beta-CuGaO2, -1% biaxial strain in the (100) plane | DFT-HSE06 | calculated band gap 1.3 eV [lab value: unstrained CuGaO2 (Pna21): band gap 1.47 eV (powder, diffuse reflectance absorption edge)]
Sn3GeSi2N8 (space group Imm2), +2.25% shear strain between [001] and [010] | HSE06@PBE | calculated band gap 2.0 eV
GeSiO4 (space group I-4), +1.5% biaxial strain in the (110) plane | DFT-PBE | calculated band gap 4.4 eV
HfSn3O8 (space group Cm) | DFT-PBEsol | calculated band gap 2.0 eV